Simulation summary

As measured, HfB2 (P6/mmm) has a Poisson's ratio of 0.12 (polycrystal) and a Debye temperature of 550 K.
Task: estimate the PET-OMAD-S (machine-learned potential) result for AlB2-type HfB2 (space group P6/mmm).
Answer: elastic stiffness coefficient c44 221.1 GPa, max. Γ phonon freq. (computed cell) 763.9 cm-1, Poisson's ratio (Hill) 0.148, longitudinal acoustic velocity (polycrystalline average) 6.656 km s⁻¹, polycrystalline transverse sound velocity 4.279 km s⁻¹ and Debye temperature ΘD from the average sound velocity 654.6 K

Task: estimate the PBE result for Ta₃TiC₄ (space group Pm3̄m, no. 221) (remark: doubtful).
Answer: average DOS within approximately ±0.2 eV of the Fermi level 0.295 states/eV per atom